Computed values

According to r²SCAN, Li8Tc6O25 [P1] has a formation enthalpy of -1.8 eV atom⁻¹.

At the GGA-PBE level, Cs3TlIn2 [C2/m, #12] shows a formation enthalpy of -0.1 eV atom⁻¹.

At the r²SCAN level, FeRh3 [I4/mmm, #139] shows a formation enthalpy of -0.1 eV atom⁻¹.

According to GGA-PBE, BaEuMg2Ag2 [Pmn21, #31] has a formation enthalpy of -0.2 eV atom⁻¹.

According to r²SCAN, SrMnSn [P4/nmm, #129] has a formation enthalpy of -0.5 eV atom⁻¹.

According to r2SCAN+rVV10, NiBi2 [Fm-3m, #225] has a formation enthalpy of 0.1 eV atom⁻¹.

According to r²SCAN, CoNi5In2 [Amm2, #38] has a formation enthalpy of 0.0 eV atom⁻¹.

According to r²SCAN, Na3MgO(PO4) [Pna21, #33] has a formation enthalpy of -2.4 eV atom⁻¹.

At the r2SCANh level, strontium nitride hydride [R-3m, #166] shows a formation enthalpy of -0.8 eV atom⁻¹.

At the r²SCAN level, Rb2KGaF6 [R3, #146] shows a formation enthalpy of -3.0 eV atom⁻¹.

According to r2SCAN+rVV10, ZrBrCl [R3m, #160] has a formation enthalpy of -1.8 eV atom⁻¹.

At the r2SCAN+U level, VPO4 [P3121] shows a formation enthalpy of -2.5 eV atom⁻¹.

At the GGA-PBE level, BaIn2As2 [R-3m] shows a formation enthalpy of -0.6 eV atom⁻¹.

At the r²SCAN level, Ca3Y2Hf3O12 [P1] shows a formation enthalpy of -3.7 eV atom⁻¹.

According to r2SCAN+U, ZFO [R-3m, #166] has a formation enthalpy of -1.6 eV atom⁻¹. Experiment gives ZnFe2O4 (Fd-3m) a formation enthalpy of -1188 kJ/mol (298.15 K, assessed experimental thermochemistry).

According to r²SCAN, La4NiPtSb4 [P-6m2] has a formation enthalpy of -1.3 eV atom⁻¹.